Calculated properties

Formula; Symmetry; Case; experiment; Method; Remark; Result
CdZnSSe; Pmm2; -0.8% uniaxial strain along [001]; -; DFT-PBE; -; lowest ω_opt(Γ) (< 0 if imaginary) 60.11 cm^-1
CoMn3Si4; R3; -; -; WC; -; net spin moment 0.2 μB per atom
KNa3Ga6; I4mm; +3% biaxial strain in the (001) plane; -; PET-MAD-S 1.6 (machine-learned potential); -; cell volume per atom 25 Å3/atom
Sn3PO4F3; R3; -; -; revTPSS; doubtful; direction-averaged hole mass mh (harmonic mean) 4.192 m_0
Ag2Cu3InSn2; Pm; -; -; DFT-r2SCAN; -; cell volume per atom 18 Å3/atom
WMoS4; -; sheet, +6% uniaxial strain in its plane, at right angles to a shortest lattice vector, other dimensions held; -; Stillinger-Weber (force field); without LO-TO splitting; top zone-centre optical mode 496 cm^-1
HfCrN2; P4/mmm; -; -; PET-OMat-S (machine-learned potential); -; bulk elastic modulus 219 GPa
NiCo3Si8; Pm-3m; uniaxially strained by -1% along [110]; -; DFT-r2SCAN; -; cell volume per atom 13 Å3/atom
GaP; -; under biaxial strain of +1.2% in the (001) plane; unstrained GaP (sphalerite, F-43m): smallest direct gap 2.9 eV; RPBE+D3; -; computed Eg^dir 1.498 eV
Co3NbLi4O8; R-3m; -; -; DFT-r2SCAN; doubtful: it includes the strain energy of another functional's geometry; formation energy per atom -2.0 eV atom⁻¹
Ru3LaSi2; P6/mmm; under biaxial strain of +4.5% in the (0001) plane; -; DFT-PBE; -; "density of states N(E) averaged over approximately EF ± 0.2 eV 0.521 states/eV per atom; strain-induced change in total energy 14.91 meV per atom; mean biaxial stress (tension positive) 1.426 GPa"
bcc Cu; -; -; -; GFN1-xTB (tight binding); -; total energy with respect to the face-centered cubic phase 21.00 meV per atom
Sn2NiCu3Ag2; Pm; uniaxially strained by +3% along [001]; -; LDA (VWN); -; density of states N(E) averaged over approximately EF ± 0.2 eV 0.359 states/eV per atom
GeBi2Te4; R-3m; -; volume 29.61 Å³/atom (diffraction); DFT-PBE; -; cell volume per atom 32 Å3/atom
PtCoSi2; P2_1; under biaxial strain of -3% in the (001) plane; -; DFT-PBE; -; computed band gap Eg 0.0 eV
RuTiW2O8; Cm; -; -; revTPSS; doubtful: it includes the strain energy of another functional's geometry; formation energy per atom -1.8 eV atom⁻¹
2H-TaSe2; P6_3/mmc; -; volume 21.58 Å³/atom (diffraction); r2SCAN+D3(BJ); -; cell volume per atom 22 Å3/atom
MoVTaO8; Cm; under 10 GPa; -; DFT-r2SCAN; -; computed Eg^dir 1.862 eV
Cu2Cd3MgO6; P3m1; under biaxial strain of +1.6% in the (0001) plane; -; DFT-PBEsol; -; cell volume per atom 14 Å3/atom
KH; Fm-3m; -; -; DFT-r2SCAN; -; static dielectric constant 7
Li6O2ClBr; P4/mmm; -; -; DFT-PBE; -; bulk elastic modulus 51 GPa
zinc-blende SnC; -; -; -; DFT-r2SCAN; -; "direction-averaged hole mass mh (harmonic mean) 0.185 m_0; isotropic shear modulus μ (Hill approximation) 92.58 GPa; Young's modulus (Voigt–Reuss–Hill average) 226.5 GPa; elastic constant C11 216.1 GPa; elastic constant C12 96.58 GPa"
ZnCuO2; P3m1; -; -; revPBE; without LO-TO splitting; top zone-centre optical mode 471 cm^-1
Li7InO4; C2/m; -; -; DFT-PBE; -; "mass per unit volume 2.391 g cm⁻³; average nearest-neighbour interatomic distance 1.870 Å; a-axis length 7.096 Å; unit cell dimension b 5.970 Å; c-axis length 7.458 Å; conventional-cell β 90.42 °"